1. SnS2 in P42/mnm: GGA-PBE (remark: without LO-TO splitting) maximum zone-center phonon frequency (no LO-TO splitting) 338 1/cm; vs measured: SnS2 (P-3m1): highest zone-centre phonon = 339 cm⁻¹ (single crystal, room-temperature far-infrared reflectivity)
2. NbKH3 in #221, +2% isotropic strain within the (111) plane: r²SCAN (remark: without LO-TO splitting) maximum zone-center phonon frequency (no LO-TO splitting) 1262 1/cm
3. cubic diamond (carbon), -1% isotropic strain within the (001) plane: CHGNet 0.3.0 (machine-learned potential) (remark: without LO-TO splitting) maximum zone-center phonon frequency (no LO-TO splitting) 1034 1/cm; vs measured: unstrained C (diamond, Fd-3m): highest zone-centre phonon = 1332 cm⁻¹ (single crystal, Raman)
4. Zr2PbBaO6 in #25, -3% isotropic strain within the (001) plane: GGA-PBEsol (remark: without LO-TO splitting) maximum zone-center phonon frequency (no LO-TO splitting) 772 1/cm
5. B2 MoW in #221, under biaxial strain of +1.5% in the (001) plane, other dimensions fixed: EAM (force field) (remark: without LO-TO splitting) maximum zone-center phonon frequency (no LO-TO splitting) 184 1/cm
6. SnCoF6 in #225: PET-OMat-S (machine-learned potential) (remark: without LO-TO splitting) maximum zone-center phonon frequency (no LO-TO splitting) 606 1/cm
7. Na4RuO4 in I4/m: MACE-MPA-0 (machine-learned potential) (remark: without LO-TO splitting) maximum zone-center phonon frequency (no LO-TO splitting) 622 1/cm
8. Pb2TiRuO6 in P4/mmm: MACE-MPA-0 (machine-learned potential) (remark: without LO-TO splitting) maximum zone-center phonon frequency (no LO-TO splitting) 621 1/cm
9. tantalum digermanide in #139, +3% strain along [100], no Poisson relaxation: GGA-PBEsol (remark: without LO-TO splitting) maximum zone-center phonon frequency (no LO-TO splitting) 222 1/cm
10. NiAl2 in P-3m1, -2.4% uniaxial strain along [0001], other dimensions held: rev-vdW-DF2 (remark: without LO-TO splitting) maximum zone-center phonon frequency (no LO-TO splitting) 376 1/cm
11. Li6O2ClBr in #123: MACE-MPA-0 (machine-learned potential) (remark: without LO-TO splitting) maximum zone-center phonon frequency (no LO-TO splitting) 533 1/cm
12. AsSbSeTe2 in #44: MACE-MPA-0 (machine-learned potential) (remark: without LO-TO splitting) maximum zone-center phonon frequency (no LO-TO splitting) 152 1/cm